Calculated properties

Measurements on unstrained Fe (Im-3m) find a volume of 11.78 Å³/atom (298 K, diffraction). With MEAM (force field), we obtain for Fe (I4/mmm) (-2% biaxial strain in the (100) plane) a volume of 11.4 Å³ per atom.